gas-phase abstraction Si(CH3)3(N(CH3)2) + CH3 → Si(CH3)3(N(CH2)(CH3)) + CH4 by ωB97X-D3(BJ) → 298 K reaction entropy at 1 bar 1.1 J/(mol K), zero-point energy difference (products minus reactants) 3.8 kJ/mol
HfO2 (Pca2₁) doped with Ce at 6.25% of the cation sublattice, (001) film at +1% biaxial strain, one quasi-random Hf30Ce2O64 cell by r2SCAN+rVV10 (remark: not checked against measurements) → mean strain-clamped static permittivity, electronic plus ionic 23.2, film k value (static, out-of-plane, fixed strain) 23.6, mean high-frequency relative permittivity 4.88, ε_a at fixed strain (static, long axis) 20.4, static dielectric constant along b at fixed strain 25.5, static dielectric constant along the polar c axis at fixed strain 23.6
low-density amorphous InGaZnO4 (5.24 g/cm³), In atom (bonded to 4 O; to 5 O without the defect; 3.78 Å from the defect) at an O vacancy (charge 0; the missing O was bonded to 1 In, 1 Ga and 1 Zn; nearest metals Ga at 1.4 Å, Zn at 1.8 Å, In at 2.2 Å, Zn at 3.0 Å and In at 3.5 Å) by LAK on r2SCAN geometries (remark: such values missed their lab check, which had only other elements; a learned potential made the glass) → QCC C_Q for In-115 193 MHz
aqueous-phase [Cu(C4H5NO4)(H2O)3], octahedral, doublet, ligand bound by 1 amine N and 2 carboxyl O; ligand, in any protonation state: iminodiacetate by B3LYP-D4/C-PCM with no outer waters → r(O–H) for the most positive H 0.972 Å, E_ZPE 452.4 kJ/mol, coordination number of copper 6
one nitrogen atom introduced into the amorphous TiSi structure, mean over cells, without zero-point energy by PBEsol on rescaled r2SCAN geometries (remark: not checked against measurements; for H in metallic glasses such barriers are mostly above the measured ones; a learned potential made the glass) → E_a for permeation from N2(g) per atom -0.09 eV
SrHg2 intermetallic (Imma, No. 74), axes a < b < c by DFT-r2SCAN → lattice constant a 5.035 Å, b 7.821 Å, c-axis lattice parameter 8.698 Å; vs experimental value: a = 4.934, b = 7.697, c = 8.472 Å (diffraction, on the paper's own axes)
cobalt disilicide (CoSi2), densely packed, square-faceted A step on the (111) facet, fluorite structure, unreconstructed, terrace ending in a whole Si-Co-Si layer, one layer high, from the vicinal (335) surface with terraces 11.9 Å wide, lowest-energy edge termination in PBEsol at midway chemical potentials, whose least coordinated atom is Si with 5 neighbours, with 1 more Si atom per period than the crystal and its terraces would have, for the Si atom with 5 neighbours within 2.76 Å by DFT-PBEsol → displacement Δz from the ideal bulk site along the outward normal of the vicinal surface -0.19 Å, average relative bond-length change Δd/d_bulk -3.4 %
the gas-phase dissociative electron attachment e⁻ + InH2(OiPr) → InH(OiPr)⁻ + H by ωB97M-V//ωB97X-D3(BJ) (remark: not checked against measurements) → thermodynamic threshold energy at 0 K 1.08 eV
a-In–Ga–Zn–O with cation ratio In:Ga:Zn = 3:1:2, In atom (neighbours O at 2.14, 2.16, 2.18, 2.19, 2.27 and 2.28 Å; nearest metal Zn at 3.24 Å; 4.91 Å from the defect) at an O vacancy (charge +1; the missing O was bonded to 3 In; nearest metals In at 2.1 Å, In at 2.3 Å, In at 3.0 Å, Zn at 3.4 Å and Zn at 3.4 Å) by HSE06 on r2SCAN geometries (remark: a learned potential made the glass; it may ionize in a larger cell; this form is never the stable one in HSE06) → s-projected atomic spin population (PAW sphere) 0.004 electrons, p-orbital spin population in the atom's PAW sphere 0.001 electrons, local d spin magnetization in the PAW sphere 0.001 electrons
gas-phase dissociative electron attachment e⁻ + AlH(NEtMe) → AlH + NEtMe⁻ by CCSD(T)//ωB97X-D3(BJ) (remark: not checked against measurements) → thermodynamic threshold energy at 0 K 1.84 eV
loss of SH from SiH3(SH) to give SiH3 in the gas phase by ωB97M-V//ωB97X-D3(BJ) (remark: not checked against measurements) → dissociation energy at 0 K 3.77 eV
boron-doped tetragonal Hf0.5Zr0.5O2 (space group P42/nmc) with B on 12.5% of its cation sites and compensating vacancies on 3.12% of its O sites, stress-free, one quasi-random Hf14Zr14B4O62 cell by DFT-r2SCAN (remark: the same calculation in r2SCAN+rVV10 missed its lab check; the tetragonal cell is distorted, and is tetragonal only on average; the cell is held, and may deform if free) → mean strain-clamped static permittivity, electronic plus ionic 31.3, minimum principal static dielectric constant (clamped, constant strain) 20.0, median principal value of the static relative permittivity tensor, constant strain 28.3, maximum principal static dielectric constant, strain-clamped 45.7
a shorted capacitor of polar (Pca21) Hf0.5Zr0.5O2 (001) between Mo(110) electrodes, 8 cation planes thick, ordered alloy, bcc Mo strained to fit the film, abrupt single-domain model, polarization counted from cubic fluorite, with 1/6 O added for each outermost cation at its top interface, polarized away from the top interface, at the interface that the polarization points away from by r2SCAN+rVV10 (remark: not checked against measurements) → areal density of O(film)–Mo(electrode) contacts 24.0 per nm², closest O(film)···Mo(electrode) contact 2.06 Å, average length of interfacial contacts between O atoms of the film and Mo atoms of the electrode 2.20 Å, areal density of Zr(film)–Mo(electrode) contacts 12.6 per nm², closest Zr(film)···Mo(electrode) contact 2.97 Å, average length of interfacial contacts between Zr atoms of the film and Mo atoms of the electrode 3.38 Å
quartz (silicon dioxide) (P3221, No. 154), Cu on the Si site (Cu_Si) by DFT-HSE06 → nearest-neighbour Cu–O distance, charge state -2 1.86 Å, off-center displacement of Cu (charge state -2) 0.29 Å
clean (001) surface of C54-TiSi2, tricarbonyl(trimethylenemethane)ruthenium adsorbed on a full inhibitor layer of butylphosphonic acid (bound by BuPO3H2 → PC4H10O3* + H*; 3.8 per nm²), less one molecule per cell,, 1.57 nm² cell by transition-state theory on optB88-vdW//r2SCAN+rVV10 (remark: not checked against measurements; the slab has a lower form; with estimated vibrations) → Arrhenius parameter E_a of molecular desorption at 250 °C 0.79 eV, log10(k_des/s⁻¹) for molecular desorption at 150 °C 8.1, log10(k_des/s⁻¹) for molecular desorption at 250 °C 9.9, log10(k_des/s⁻¹) for molecular desorption at 350 °C 11.1
(110) face of bare tungsten, ordered monolayer of the alcohol C12H26O (R-OH → RO* + ½ H2, R = dodecyl) by rev-vdW-DF2 (remark: this kind of calculation missed its lab check) → energetically most favorable coverage on a per-molecule basis (out of 3.54, 4.04 and 4.72) 3.54 molecules/nm²